Calculated properties

| Compound | Space group | System | Method | Remark | Highest-frequency Γ mode without LO–TO splitting [cm^-1] | experimental value |
|---|---|---|---|---|---|---|
| monoclinic ZnN$_{2}$F$_{2}$ | C2/m | under 0.5 GPa | HSE06+D3(BJ) | without LO-TO splitting | 2484 | - |
| orthorhombic Rb$_{2}$TlI$_{3}$ | Immm | +1.5% (001) biaxial strain, out-of-plane dimension fixed | PET-OMat-S (machine-learned potential) | without LO-TO splitting | 68 | - |
| trigonal Cd$_{2}$Al$_{2}$Se$_{5}$ | P$\bar{3}$m1 | - | r2SCAN+D3(BJ) | without LO-TO splitting | 470 | - |
| rhombohedral Ta$_{4}$Nb$_{3}$ | R$\bar{3}$m | - | PET-OMAD-S (machine-learned potential) | without LO-TO splitting | 183 | - |
| cubic TiAgCu$_{4}$ | F$\bar{4}$3m | - | EAM (force field) | without LO-TO splitting | 357 | - |
| monoclinic GaIn$_{2}$BP$_{4}$ | Pm | - | DFT (PBEsol) | without LO-TO splitting | 658 | - |
| Bi1 Br3 Cl3 Li2 Rb1 | P1 | (100) plane strained biaxially by +1% | DFT (PBEsol) | without LO-TO splitting | 279 | - |
| orthorhombic Sr$_{2}$IrRuFe$_{2}$Si$_{4}$ | C222 | - | DFT (PBEsol) | without LO-TO splitting | 445 | - |
| tetragonal BaMgIn$_{3}$ | I$\bar{4}$m2 | -0.5% biaxial strain parallel to (001) | DFT (PBEsol) | without LO-TO splitting | 199 | - |
| hexagonal Y$_{2}$NS | P6$_{3}$/mmc | - | DFT (PBEsol) | without LO-TO splitting | 401 | - |
| cubic Ca$_{4}$Fe | Pm$\bar{3}$m | - | HISS | doubtful: the run may have ended in a false, metastable or unconverged electronic or spin state; without LO-TO splitting | 229 | - |
| cubic Ca$_{2}$AuBi | Fm$\bar{3}$m | - | DFT (r2SCAN) | without LO-TO splitting | 172 | - |
| tetragonal ZrPd$_{2}$Zn$_{3}$ | P4mm | - | DFT (r2SCAN) | without LO-TO splitting | 196 | - |
| rutile tin dioxide | - | +1.6% strain applied along the [110] axis | AM05 | without LO-TO splitting | 716 | unstrained SnO2 (rutile, P42/mnm): highest zone-centre phonon = 777 cm⁻¹ (single crystal, B2g mode) |
| cubic ScZnIn | F$\bar{4}$3m | - | hybrid DFT (HSE06) | without LO-TO splitting | 223 | - |
| Zr4AuZn3 | P4/mmm | - | DFT (PBEsol) | without LO-TO splitting | 189 | - |
| cubic Cu$_{7}$Si | Fm$\bar{3}$m | -0.5% strain applied along the [110] axis | PET-OMAD-S (machine-learned potential) | without LO-TO splitting | 280 | - |
| trigonal CdZn$_{3}$S$_{3}$Te | P3m1 | +0.75% strain applied along the [1$\bar{1}$00] axis | hybrid DFT (HSE06) | without LO-TO splitting | 331 | - |
| tetragonal Al$_{2}$GeSe | I$\bar{4}$2d | +1% biaxial strain parallel to (001) | DFT (r2SCAN) | without LO-TO splitting | 390 | - |
| rhombohedral CdHg$_{3}$ZnS$_{5}$ | R3m | under 0.5 GPa | DFT (PBEsol) | without LO-TO splitting | 321 | - |
| cubic Pt$_{7}$Ni | Fm$\bar{3}$m | +1% biaxial strain parallel to (001) | MACE-MPA-0 (machine-learned potential) | without LO-TO splitting | 196 | - |
| rhombohedral Sn$_{2}$InN | R3m | - | DFT (r2SCAN) | without LO-TO splitting | 406 | - |
| triclinic Li$_{2}$InAlSeS$_{3}$ | P1 | +1.6% (001) biaxial strain, out-of-plane dimension fixed | PET-MAD-S 1.6 (machine-learned potential) | without LO-TO splitting | 420 | - |
| rhombohedral Cs$_{2}$SnTeO$_{6}$ | R3 | - | DFT (r2SCAN) | without LO-TO splitting | 668 | - |
| W3Al | Pm-3n | - | DFT (r2SCAN) | without LO-TO splitting | 354 | - |
| tetragonal YTiIr$_{2}$ | P4/mmm | - | hybrid DFT (HSE06) | without LO-TO splitting | 326 | - |
| β-vanadium(V) oxide | - | -1.2% strain applied along the [100] axis | r2SCAN+D3(BJ) | without LO-TO splitting | 1104 | unstrained V2O5 (P21/m): highest zone-centre phonon = 1017 cm⁻¹ (powder, Raman spectroscopy) |
| rhombohedral WMoO$_{6}$ | R3m | +2% [0001] uniaxial strain, lateral dimensions fixed | DFT (PBEsol) | without LO-TO splitting | 1023 | - |
| monoclinic Y$_{2}$InCu$_{3}$O$_{6}$ | C2/m | under 8 GPa | DFT (r2SCAN) | without LO-TO splitting | 719 | - |
| antiperovskite Ti$_{3}$AlC | - | - | DFT (PBEsol) | without LO-TO splitting | 709 | - |
| cubic hafnium(IV) nitride | - | -1.5% strain applied along the [110] axis | hybrid DFT (HSE06) | without LO-TO splitting | 712 | - |
| In5AlAs3Bi3 | P3m1 | -3% uniaxial strain along [11-20], other dimensions held | PET-OMat-S+D3(BJ) (machine-learned potential) | without LO-TO splitting | 349 | - |